## CdMgSe4Zn2 (space group I-42m)
HSE results
average volume per atom: 25 Å^3/atom

## CdHg2Se6Zn3 (space group P3m1)
GGA-PBEsol results
average volume per atom: 25 Å^3/atom

## Al8NiPt3 (space group Pm-3m)
GGA-PBEsol results
average volume per atom: 17 Å^3/atom

## VRhSb (space group F-43m), at 2.5 GPa
SCAN results
average volume per atom: 18 Å^3/atom

## MoNb2TaW2 (space group Cmmm)
MACE-MPA-0 (machine-learned potential) results
average volume per atom: 17 Å^3/atom

## Ga2HfRu4Sc5 (space group I4/mmm)
GGA-PBEsol results
average volume per atom: 17 Å^3/atom

## BaC2MgO6 (space group R-3)
HSE results
average volume per atom: 12 Å^3/atom
experiment: BaC2MgO6 (R32): volume 12.21 Å³/atom (diffraction)

## CaLuOP (space group R-3m)
GGA-PBEsol results
average volume per atom: 19 Å^3/atom

## Au3Ca2Si (space group R-3m)
r²SCAN results
average volume per atom: 20 Å^3/atom

## CuF3 (space group P6_322), -2% equibiaxial strain in (10-10)
BLYP+D3(BJ) results
average volume per atom: 11 Å^3/atom

## SnSi4Ge2C (space group Pm), +1% biaxial strain in the (001) plane
PET-OMAD-S (machine-learned potential) results
average volume per atom: 19 Å^3/atom

## AsIn5P3Sb (space group Cm)
PET-MAD-S 1.6 (machine-learned potential) results
average volume per atom: 28 Å^3/atom